{"formula": "nitrogen dioxide", "sg": "No. 2", "xc": "HSE06+D3", "calculated E_g [eV]": 4.30}
{"formula": "CaBiBS4", "sg": "No. 12", "xc": "PBEsol", "average volume per atom [Å³ per atom]": 22.5}
{"formula": "Ti-Ir-Al compound TiIrAl5", "sg": "No. 123", "xc": "r²SCAN", "remark": "without LO-TO splitting", "top zone-centre optical mode [cm-1]": 370}
{"formula": "Ca-Ag-La compound CaAg2La", "sg": "No. 225", "xc": "BLYP", "mean density of states in a window of roughly ±0.2 eV centred on E_F [states/eV per atom]": 0.879, "average Fermi velocity [10⁵ m/s]": 3.751}
{"formula": "calcium pyrovanadate", "sg": "No. 2", "experiment": "formation enthalpy -3088.6 kJ/mol, or -2.9101 eV/atom (298 K)", "xc": "r2SCAN+rVV10", "remark": "doubtful: the cell isn't fully relaxed", "formation energy per atom [eV per atom]": -3.05}
{"formula": "CoHgC4N4Se3S", "sg": "No. 1", "xc": "GW (G₀W₀@HSE06)", "calculated E_g [eV]": 4.18}
{"formula": "Hf-Zr-Al compound HfZr2Al", "sg": "No. 139", "xc": "r²SCAN", "formation energy per atom [eV per atom]": -0.27}
{"formula": "platinum monogermanide", "sg": "No. 129", "xc": "PBEsol", "ab-plane electron-phonon resistivity at 300 K [uOhm cm]": 11.58, "phonon contribution to the c-axis resistivity at 300 K [uOhm cm]": 10.52, "electron-phonon interaction constant lambda": 0.201, "electron mean free path λ (300 K) [nm]": 20.30}
{"formula": "Cu2InBSe4", "sg": "No. 82", "xc": "PET-MAD-S 1.6 (machine-learned potential)", "arithmetic mean of the Voigt and Reuss shear moduli [GPa]": 31.60, "Young's modulus (Voigt–Reuss–Hill average) [GPa]": 82.42, "elastic tensor component C11 [GPa]": 97.21, "elastic tensor component C12 [GPa]": 54.17, "elastic tensor component C13 [GPa]": 57.24, "elastic tensor component C33 [GPa]": 99.79}
{"formula": "hexagonal InGaO3", "case": "-0.75% uniaxial strain along [11-20]", "xc": "r²SCAN", "lowest optical-branch frequency at the BZ center (negative for an imaginary mode) [cm-1]": 86.22, "relative permittivity ε_r (electronic contribution, averaged over directions)": 4.086, "directionally averaged long-wavelength refractive index": 2.021}
{"formula": "Ba-Sr-Pd-Ag compound BaSrPdAg", "sg": "No. 38", "xc": "HSE06", "calculated E_g [eV]": 0.00}
{"formula": "CsO2F2", "sg": "No. 12", "case": "on the lattice of RbO2F2", "xc": "PBEsol", "mean density of states in a window of roughly ±0.2 eV centred on E_F [states/eV per atom]": 0.844}
{"formula": "silver orthoarsenate", "sg": "No. 218", "case": "+3% biaxial strain in the (001) plane, other dimensions held", "experiment": "unstrained Ag3AsO4 (P-43n): band gap 1.55 eV (powder, diffuse reflectance)", "xc": "M06-SX", "calculated E_g [eV]": 1.55}
{"formula": "titanium niobium aluminum carbide Ti3Nb3Al2C4", "sg": "No. 164", "xc": "TM", "formation energy per atom [eV per atom]": -0.76}
{"formula": "rubidium yttrium telluride RbYTe2", "sg": "No. 166", "xc": "PBEsol on HSE06 bands+SOC", "mean mobility of electrons over crystal directions at 300 K [cm² V⁻¹ s⁻¹]": 33.77, "ab-plane electron mobility μ_e at T = 300 K [cm² V⁻¹ s⁻¹]": 38.02, "mobility of electrons parallel to the c axis at T = 300 K [cm² V⁻¹ s⁻¹]": 25.27, "300 K hole mobility μ_p, avg. over crystal directions [cm² V⁻¹ s⁻¹]": 54.64, "basal-plane hole mobility at 300 K [cm² V⁻¹ s⁻¹]": 74.27, "c-axis μ_p at 300 K [cm² V⁻¹ s⁻¹]": 15.39}
{"formula": "gallium aluminum nitride GaAl2N3", "sg": "No. 164", "case": "+1% uniaxial strain along [11-20]", "xc": "PBEsol", "average volume per atom [Å³ per atom]": 8.7}
{"formula": "strontium calcium gold arsenide SrCaAuAs", "sg": "No. 216", "xc": "LDA", "lowest optical-branch frequency at the BZ center (negative for an imaginary mode) [cm-1]": 66.61}
{"formula": "La-Ti-Ni compound LaTiNi2", "sg": "No. 38", "xc": "PBEsol+DMFT", "max. long-lived d moment (PM state) [Bohr magnetons]": 0.271, "max. d-shell μ_inst [Bohr magnetons]": 1.651, "quasiparticle mass enhancement factor m*/m_b": 1.238}
{"formula": "Cd4SSe3", "sg": "No. 156", "xc": "r²SCAN", "calculated lowest direct bandgap [eV]": 1.138}
{"formula": "zirconium telluride Zr5Te", "sg": "No. 65", "case": "at 8 GPa", "xc": "r²SCAN", "remark": "without LO-TO splitting", "top zone-centre optical mode [cm-1]": 212}
{"formula": "tantalum silicide TaSi", "sg": "No. 63", "xc": "r²SCAN", "crystallographic density D_x [g/cm^3]": 11.48, "average nearest-neighbour interatomic distance [Å]": 2.484, "lattice parameter a [Å]": 3.466, "cell length b [Å]": 9.274, "c [Å]": 3.764, "average distance from the Ta site to its 7 nearest neighbors [Å]": 2.637}
{"formula": "Sr2Bi3", "sg": "Immm", "xc": "HSE06", "formation energy per atom [eV per atom]": -0.78}
{"formula": "hafnium niobium selenide HfNb3Se6", "sg": "No. 148", "xc": "mTASK", "reciprocal of the direction-averaged inverse hole effective mass [m0]": 3.740}
{"formula": "Ba3Mg3Sb2AsH3", "sg": "No. 146", "xc": "HSE06", "lowest optical-branch frequency at the BZ center (negative for an imaginary mode) [cm-1]": 66.56}
{"formula": "Pd-In compound PdIn2", "sg": "No. 140", "xc": "r2SCAN+rVV10", "remark": "doubtful", "mean density of states in a window of roughly ±0.2 eV centred on E_F [states/eV per atom]": 0.353}
{"formula": "Ta2CuAs4", "sg": "P-4m2", "xc": "r²SCAN", "formation energy per atom [eV per atom]": -0.12}
{"formula": "YScCu2O2Se2", "sg": "No. 99", "xc": "r2SCAN+D3(BJ)-ATM", "remark": "doubtful", "reciprocal of the direction-averaged inverse hole effective mass [m0]": 0.638}
{"formula": "cesium rubidium bismuth fluoride CsRb2BiF6", "sg": "No. 146", "case": "-0.5% biaxial strain in the (0001) plane", "xc": "r2SCAN+SOC", "average volume per atom [Å³ per atom]": 23.2}
{"formula": "Zn2CdHgS3Se", "sg": "Pm", "case": "+1.2% biaxial strain in the (001) plane", "xc": "evGW0@r2SCAN", "calculated E_g [eV]": 1.61}
{"formula": "CaAl2O4", "sg": "P21/m", "case": "-0.8% biaxial strain in the (001) plane", "xc": "HSE06", "calculated lowest direct bandgap [eV]": 6.920, "energy difference ΔE with respect to the unstrained lattice [meV/atom]": 1.726, "average of the two in-plane principal stresses (tension taken as positive) [GPa]": -3.392}
{"formula": "Al5P2AsSb2", "sg": "R3m", "case": "-2% biaxial strain in the (0001) plane", "xc": "PBEsol", "remark": "without LO-TO splitting", "top zone-centre optical mode [cm-1]": 444}
{"formula": "titanium tantalum silicide TiTa3Si2", "sg": "No. 42", "case": "+0.5% biaxial strain in the (001) plane", "xc": "HSE06", "mean density of states in a window of roughly ±0.2 eV centred on E_F [states/eV per atom]": 0.445, "energy difference ΔE with respect to the unstrained lattice [meV/atom]": 1.096, "average of the two in-plane principal stresses (tension taken as positive) [GPa]": 2.201}